Calculated properties

ZrSe₂ (zirconium diselenide) (P3̄m1, No. 164) (-3% strain applied along the [112̄0] axis) was studied in GFN1-xTB (tight binding) (remark: doubtful: it relaxed to a cell whose proportions differ from the given one's by over 8%), where its average volume per atom equals 24.1 Å3/atom.
Within SevenNet-l3i5 (machine-learned potential), Cs2CuScCl6 (P-3m1) (-1% biaxial strain in the (11-20) plane) is found to have an average volume per atom of 29.5 Å3/atom.
Li₂AuSn (F4̄3m, No. 216) was studied in PET-OMat-S (machine-learned potential), where its average volume per atom equals 17.4 Å3/atom. Measurements on it find a volume of 16.68 Å³/atom (diffraction).
Within revPBE, TaP (P-6m2) is found to have an average volume per atom of 16.1 Å3/atom.
SrPbTi₂O₆ (P4/mmm, No. 123) (at a pressure of 3 GPa) was studied in GGA-PBE, where its average volume per atom equals 12.1 Å3/atom.
TaWN₂ (Pmm2, No. 25) (+3% (100) biaxial strain) was studied in rev-vdW-DF2, where its average volume per atom equals 10.9 Å3/atom.
hexagonal-diamond germanium was studied in GGA-PBEsol, where its average volume per atom equals 23.4 Å3/atom. When Ge (Fd-3m) is measured, the volume is 22.64 Å³/atom (298 K, diffraction).
PdCuSn₂ (Pnnm, No. 58) was studied in GGA-PBEsol, where its average volume per atom equals 19.0 Å3/atom.